{"formula": "beta-V2O5", "sg": "P21/m", "case": "+2.4% uniaxial strain along [100], other dimensions held", "xc": "PET-MAD-S 1.6+D3(BJ) (machine-learned potential)", "remark": "without LO-TO splitting", "top zone-centre optical mode [cm-1]": 1059, "experiment": "unstrained V2O5 (P21/m): highest zone-centre phonon = 1017 cm⁻¹ (powder, Raman spectroscopy)"}
{"formula": "ScInAl2N4", "sg": "C2/m", "xc": "DFT-r2SCAN", "remark": "without LO-TO splitting", "top zone-centre optical mode [cm-1]": 676}